Computed values

H3TeCCl3 (P21/c) | HSE06@PBE | calculated E<sub>g</sub>: 4.0 eV
rhombohedral ordered In<sub>1.5</sub>Ga<sub>0.5</sub>O<sub>3</sub> (R3) | DFT-PBEsol | calculated E<sub>g</sub>: 1.3 eV
WZ indium phosphide, at a pressure of 3 GPa | DFT-PBE | calculated E<sub>g</sub>: 0.8 eV; vs measured: InP (P63mc): band gap = 1.42 eV (nanostructure, 300 K, photoluminescence)
hexagonal W<sub>3</sub>AlC<sub>2</sub> (P6<sub>3</sub>/mmc) | DFT (LDA) | calculated E<sub>g</sub>: 0.0 eV